Au₃Cu₃Bi₂ (space group Amm2, no. 38)
functional: DFT-PBE
density of states within about 0.2 eV of the Fermi level: 0.351 states/eV per atom

2H-gallium(III) phosphide, -0.75% (0001) biaxial strain
functional: DFT-r2SCAN
mean electron mass: 0.31 electron masses
expt.: unstrained GaP (F-43m): electron mass 0.35 m_e (298 K)

CoNiPBr (space group P3m1, no. 156)
functional: PET-OMat-S (machine-learned potential)
volume: 18.3 Å³ per atom

Au₅HCl₄ (space group I4/mmm, no. 139), lattice parameters set to Au₅HBr₄ values
functional: rVV10
lowest optical phonon at the zone centre (negative if imaginary): -548.8 cm⁻¹

TaMoS₃Se (space group P3̄m1, no. 164), +1.2% axial strain in the [112̄0] direction
functional: PBE+D3(BJ)
density of states within about 0.4 eV of the Fermi level: 0.332 states/eV per atom
energy relative to the unstrained cell: 1.369 meV/atom
uniaxial stress, positive in tension: 2.073 GPa

ordered Ge₀.₅Si₀.₅O₂ (space group Pc, no. 7), +3% (001) biaxial strain
functional: DFT (LDA)
volume: 15.3 Å³ per atom

SrAl₂HfO₆ (space group P4/mmm, no. 123), lattice parameters set to BaAl₂HfO₆ values
functional: DFT-r2SCAN
mean distance to the nearest neighbour: 2.000 Å
mean distance from the Sr site to its 12 nearest neighbours: 2.766 Å

LaLuSi₂O₇ (space group C2, no. 5)
functional: vdW-DF-cx
mean electron mass: 0.53 electron masses

hexagonal tungsten disilicide (space group P6₂22, no. 180)
functional: DFT-PBEsol
volume: 13.3 Å³ per atom
expt.: WSi2 (I4/mmm): volume 13.48 Å³/atom (diffraction)

RuSi2 (space group Fm-3m), on the lattice of CoSi2
functional: DFT-r2SCAN
density of states at the Fermi level: 0.613 states/eV per atom
mean Fermi velocity: 6.434 10⁵ m/s
elastic constant C11: 356.0 GPa
elastic constant C12: 392.8 GPa
elastic constant C44: -34.97 GPa

nickel monoxide (space group R3̄m, no. 166), shear strain of +3.6% between the [112̄0] and [11̄00] directions
functional: DFT-PBE
mean distance to the nearest neighbour: 2.074 Å
shortest distance from Ni to its first shell of neighbours: 2.074 Å
longest distance from Ni to its first shell of neighbours: 2.118 Å

calcium chloride, sheet, uniaxial ΔL/L0 = +1.5% along the in-plane direction orthogonal to a shortest lattice vector
functional: HSE06@PBE
theoretical smallest direct gap: 7.694 eV

wurtzite zinc(II) oxide, +1.5% (112̄0) biaxial strain
functional: WC
theoretical smallest direct gap: 0.538 eV
expt.: unstrained ZnO (P63mc): band gap 3.4 eV

Pb₂GaNbO₆ (space group P4/mmm, no. 123), +0.5% (100) biaxial strain
functional: DFT-PBE
mean electron mass: 0.41 electron masses

gallium(II) selenide (space group P6₃/mmc, no. 194)
functional: DFT (LDA)
volume: 19.7 Å³ per atom
expt.: GaSe (P-6m2): volume 24.14 Å³/atom (diffraction)

ordered Ba₀.₅Sr₀.₅Sb₂O₆ (space group P2/m, no. 10)
functional: MACE-MPA-0 (machine-learned potential)
shear modulus (Hill average): 44.35 GPa
Young's modulus (Hill average): 113.4 GPa
Poisson's ratio (Hill average): 0.278
longitudinal speed of sound in a polycrystal: 5.220 km/s
transverse speed of sound in a polycrystal: 2.893 km/s
elastic Debye temperature: 382.9 K

Co2AgCu2 (space group R-3m)
functional: PW91
net moment: 0.68 μB per atom

Zn2InAlO5 (space group P63/mmc)
functional: DFT-PBEsol
density: 5.702 g/cm³
mean distance to the nearest neighbour: 1.949 Å
lattice constant a: 3.258 Å
lattice constant c: 22.34 Å
mean distance from the Al site to its 5 nearest neighbours: 1.882 Å
expt.: a = 3.295, c = 22.56 Å ((1,2)-type)

NbSnO4 (space group Cmmm), at 9 GPa
functional: vdW-DF2
volume: 12.9 Å³ per atom

WNbS2Se2 (space group P-6m2)
functional: LDA (VWN)
density of states within about 0.2 eV of the Fermi level: 0.486 states/eV per atom

VCoSi (space group F4̄3m, no. 216), +3% (001) biaxial strain
functional: TPSS
theoretical smallest direct gap: 0.867 eV

Pb₂AsNbO₆ (space group Pmm2, no. 25)
functional: DFT-PBE
theoretical smallest direct gap: 1.199 eV

SnSi₅C₆ (space group P3m1, no. 156), +2.4% axial strain in the [0001] direction
functional: GFN1-xTB (tight binding)
hole mass (harmonic mean over directions): 1.161 m_e
energy relative to the unstrained cell: 8.064 meV/atom
uniaxial stress, positive in tension: 9.193 GPa

ordered Hf₀.₅Ti₀.₅O₂ (space group I4₁md, no. 109), +1.5% (001) biaxial strain
functional: DFT-PBEsol
strain normal to the (001) plane: -0.886 %

Sc₅GaN₆ (space group C2/m, no. 12)
functional: PET-OMAD-S (machine-learned potential)
bulk modulus: 194 GPa

CoCu₂Ni (space group Cm, no. 8)
functional: SevenNet-l3i5 (machine-learned potential)
remark: without LO-TO splitting
top optical phonon: 294 cm⁻¹

HfZrVN3 (space group P3m1)
functional: PBE+D3(BJ)-ATM+SOC
remark: doubtful
energy of formation: -1.52 eV per atom

Mg2SnTiO6 (space group P4mm)
functional: SevenNet-l3i5 (machine-learned potential)
lowest optical phonon at the zone centre (negative if imaginary): -104.6 cm⁻¹

Li₃Ag₂F₅ (space group Immm, no. 71), +0.8% (001) biaxial strain
functional: DFT-r2SCAN
hole mass (harmonic mean over directions): 2.441 m_e

ordered Mg₀.₅Cd₀.₅Te (space group P4̄m2, no. 115)
functional: DFT-PBEsol
remark: doubtful: the differences between the cells may be largely numerical noise or rounding; without LO-TO splitting
top optical phonon: 266 cm⁻¹

Hg₂GeSe₄ (space group Fmm2, no. 42)
functional: DFT-PBE
theoretical band gap: 0.52 eV
expt.: Hg2GeSe4 (I-4): band gap 1.17 eV (powder, UV-vis diffuse reflectance)

ordered W₀.₅Mo₀.₅S₂, sheet, strained +4% along both in-plane axes
functional: DFT-HSE06
theoretical band gap: 1.52 eV